trigonal La3Te2S (space group P-3m1), (10-10) surface, 11.2 Å film
functional: HSE12s
calculated E_gap: 0.00 eV

rhombohedral Ta-Ir compound Ta7Ir6 (space group R-3m), (10-11) surface, 8.9 Å film
functional: r2SCAN meta-GGA
calculated E_gap: 0.00 eV

Y3ScIr4 (space group P4/mmm), (110) surface, 11.6 Å film
functional: DFT-LDA
remark: doubtful
DOS within ~0.2 eV of EF: 0.839 states/eV per atom

MnFeBr4 (space group R-3m), S substituting for Br (next to 3 Mn), 1 in 16
functional: DFT-LDA
remark: doubtful: it includes the strain energy of another functional's geometry
energy of substitution: 1.08 eV

β-NaFeO2-type zinc germanium nitride, Si dopant on a N site (site 1 of 2), 1 in 16
functional: DFT (PBEsol)
remark: doubtful
calculated largest eigenvalue gap in the neighborhood of the Fermi level: 0.313 eV
observed: undoped ZnGeN2 (Pna21): band gap 3.2 eV (powder, diffuse reflectance at room temperature)

triclinic NaBH3 (space group P-1), neutral B vacancy, 60-atom cell
functional: HSE12s
calculated largest eigenvalue gap in the neighborhood of the Fermi level: 4.012 eV
calculated HOMO-LUMO energy gap ΔEHL: 1.301 eV
total magnetic moment per cell: 1 μB
largest atomic spin magnetic moment: 0.027 μB

La6RhCo2 (space group P-31m)
functional: HSE06 hybrid DFT
DOS within ~0.4 eV of EF: 0.706 states/eV per atom

monoclinic YO2 (yttrium oxide) (space group C2/m), (010) surface, 7.4 Å film
functional: r2SCAN meta-GGA
calculated lowest direct bandgap: 3.362 eV

Mn2SnS4 (space group Cmmm), N substituting for S (5-fold site), 1 in 16
functional: r²SCAN+rVV10
remark: doubtful: it includes the strain energy of another functional's geometry
energy of substitution: 2.75 eV

tetragonal Zr-V-Ru compound ZrV2Ru3 (space group P4/mmm), (110) surface, 8.4 Å film
functional: DFT-LDA
vacuum work function: 4.17 eV

MgHgTe2 (space group P-4m2), neutral H interstitial, 32-atom cell, from the pure elements
functional: HSE06 hybrid DFT
remark: doubtful: it includes the strain energy of another functional's geometry
energy of formation: 1.54 eV

cubic AgS2 (silver sulfide) (space group Pa-3), (001) surface, 15.3 Å film
functional: vdW-DF-cx
DOS within ~0.2 eV of EF: 0.486 states/eV per atom